Simulation summary

HfZrNbSb (I4/mmm) (lattice parameters set to ZrTiNbSb values) was studied in SOGGA, where its density of states N(E) averaged over approximately EF ± 0.2 eV equals 0.573 states/eV per atom.
Within vdW-DF2, Lu (P63/mmc) (uniaxial strain ∥ [11-20]: -1.5%) is found to have a density of states N(E) averaged over approximately EF ± 0.2 eV of 1.802 states/eV per atom, an average Fermi velocity of 2.787 10⁵ m/s, a strain-induced change in total energy of 1.744 meV/atom and a uniaxial normal stress (compression negative) of -1.162 GPa.
Within AM05, MoPt2 (Immm) (external pressure of 4 GPa) is found to have a density of states N(E) averaged over approximately EF ± 0.2 eV of 0.600 states/eV per atom and an average Fermi velocity of 5.435 10⁵ m/s.
Ni2Al3 (I4/mmm) (+1.2% uniaxial strain along [100]) was studied in r²SCAN, where its density of states N(E) averaged over approximately EF ± 0.2 eV equals 0.248 states/eV per atom, its strain-induced change in total energy equals 0.416 meV/atom and its uniaxial normal stress (compression negative) equals 0.830 GPa.
Within HSE06, Au2GaSb2 (Cmc21) is found to have a density of states N(E) averaged over approximately EF ± 0.2 eV of 0.358 states/eV per atom.
Cu2HgPbS2Te2 (Fmm2) was studied in optB88-vdW, where its density of states N(E) averaged over approximately EF ± 0.2 eV equals 0.416 states/eV per atom.
Within PBEsol, ScTiSnN (P-3m1) is found to have a density of states N(E) averaged over approximately EF ± 0.2 eV of 0.474 states/eV per atom, a G_VRH of 86.45 GPa, an E_Hill of 213.1 GPa, a single-crystal elastic constant C11 of 249.2 GPa, a single-crystal elastic constant C12 of 81.89 GPa and a single-crystal elastic constant C13 of 69.21 GPa.
CsCoCl3 (P63/mmc) was studied in PBEsol, where its density of states N(E) averaged over approximately EF ± 0.2 eV equals 0.864 states/eV per atom, its spin polarisation of the electronic states near the Fermi level equals -97.35 % and its maximum local spin moment equals 2.433 Bohr magnetons. Measurements on it find an ordered moment of 3.11 μB (for Co, extrapolated to 0 K, by neutron diffraction, on a single crystal).
Within r²SCAN, MoRh3Al2 (P4/mmm) (uniaxial strain ∥ [001]: +1.5%) (remark: doubtful: the average over energy may be far from the value at the Fermi level itself, and can even change the other way) is found to have a density of states N(E) averaged over approximately EF ± 0.2 eV of 0.383 states/eV per atom.
Within r²SCAN, Ba2DyBiO6 (Fm-3m) (external pressure of 8 GPa) (remark: doubtful: the average over energy may be far from the value at the Fermi level itself, and can even change the other way) is found to have a density of states N(E) averaged over approximately EF ± 0.2 eV of 0.319 states/eV per atom.
Within HISS, MgNbFe2 (Fm-3m) is found to have a density of states N(E) averaged over approximately EF ± 0.2 eV of 0.221 states/eV per atom, a spin polarisation of the electronic states near the Fermi level of 49.95 % and a maximum local spin moment of 3.473 Bohr magnetons.
MgZr3Ir2NiGa2 (Amm2) was studied in r²SCAN, where its density of states N(E) averaged over approximately EF ± 0.2 eV equals 0.550 states/eV per atom.
Sn3Te4 (R-3m) (lattice parameters set to Pt3Te4 values) was studied in HSE06, where its density of states N(E) averaged over approximately EF ± 0.2 eV equals 0.231 states/eV per atom.
CoPtRu2Si5 (P3m1) was studied in vdW-DF-cx, where its density of states N(E) averaged over approximately EF ± 0.2 eV equals 0.434 states/eV per atom.
Sc4Ag2HgAl (R-3m) (lattice parameters set to Sc4Ag2ZnAl values) was studied in WC, where its density of states N(E) averaged over approximately EF ± 0.2 eV equals 0.893 states/eV per atom.
orthorhombic IrSi (under biaxial strain of +1% in the (001) plane) was studied in SCAN, where its density of states N(E) averaged over approximately EF ± 0.2 eV equals 0.433 states/eV per atom.
CoPt3Ni2Si3 (Imm2) (+1.5% strain along the [001] axis, no transverse cell relaxation) was studied in LDA, where its density of states N(E) averaged over approximately EF ± 0.2 eV equals 0.702 states/eV per atom.
Within AM05, LaPtAu2 (C2/c) (external pressure of 4.5 GPa) is found to have a density of states N(E) averaged over approximately EF ± 0.2 eV of 0.426 states/eV per atom.
W2VS5Te (P3m1) was studied in r²SCAN, where its density of states N(E) averaged over approximately EF ± 0.2 eV equals 0.166 states/eV per atom, its spin polarisation of the electronic states near the Fermi level equals -61.89 % and its maximum local spin moment equals 0.936 Bohr magnetons.
NiBiNO (P4/nmm) was studied in HSEsol, where its density of states N(E) averaged over approximately EF ± 0.2 eV equals 0.112 states/eV per atom.
Within LDA, Ni2Se (Cmcm) (uniaxial strain ∥ [001]: -1%) is found to have a density of states N(E) averaged over approximately EF ± 0.2 eV of 1.123 states/eV per atom.
Nb8Al (I4/mmm) (lattice parameters set to Nb8In values) was studied in rMS-RPBEl, where its density of states N(E) averaged over approximately EF ± 0.2 eV equals 1.102 states/eV per atom.
purple plague (AuAl2) (under biaxial strain of +1% in the (111) plane) was studied in BEEF-vdW, where its density of states N(E) averaged over approximately EF ± 0.2 eV equals 0.312 states/eV per atom, its average Fermi velocity equals 10.74 10⁵ m/s, its strain-induced change in total energy equals 1.432 meV/atom and its average in-plane stress (tensile positive) equals 1.486 GPa.
Ti3S3Se2Te (P3m1) (lattice parameters set to Mo3S3Se2Te values) was studied in r2SCAN+D3(BJ), where its density of states N(E) averaged over approximately EF ± 0.2 eV equals 0.522 states/eV per atom.
SrCoZn3 (Pm-3m) (external pressure of 15 GPa) was studied in r²SCAN, where its density of states N(E) averaged over approximately EF ± 0.2 eV equals 0.379 states/eV per atom.
Within r²SCAN, Pd3InSn2 (P-6m2) (external pressure of 1 GPa) is found to have a density of states N(E) averaged over approximately EF ± 0.2 eV of 0.448 states/eV per atom.
Within PBEsol, Zr4RuAlC2 (P-6m2) is found to have a density of states N(E) averaged over approximately EF ± 0.2 eV of 0.598 states/eV per atom.
Within HSEsol+SOC, Hf3Ti2In3 (Immm) (under +1.2% shear between [001] and [100]) is found to have a density of states N(E) averaged over approximately EF ± 0.2 eV of 0.534 states/eV per atom.
WRhCoCu (F-43m) was studied in r²SCAN, where its density of states N(E) averaged over approximately EF ± 0.2 eV equals 0.618 states/eV per atom, its average Fermi velocity equals 2.493 10⁵ m/s and its spin polarisation of the electronic states near the Fermi level equals 69.56 %.
HfZrTi2V2Ru2 (P-4m2) (lattice parameters set to HfZrTi2Mn2Ru2 values) was studied in rVV10, where its density of states N(E) averaged over approximately EF ± 0.2 eV equals 1.282 states/eV per atom, its spin polarisation of the electronic states near the Fermi level equals -19.41 % and its maximum local spin moment equals 0.974 Bohr magnetons.
Ru3Co3Ni2 (Immm) was studied in AM05, where its density of states N(E) averaged over approximately EF ± 0.2 eV equals 1.438 states/eV per atom, its spin polarisation of the electronic states near the Fermi level equals -10.86 % and its maximum local spin moment equals 0.880 Bohr magnetons.
CaLa2RhO6 (R-3) (under biaxial strain of -0.75% in the (0001) plane) was studied in PBEsol (remark: doubtful: the average over energy may be far from the value at the Fermi level itself, and can even change the other way), where its density of states N(E) averaged over approximately EF ± 0.2 eV equals 0.534 states/eV per atom.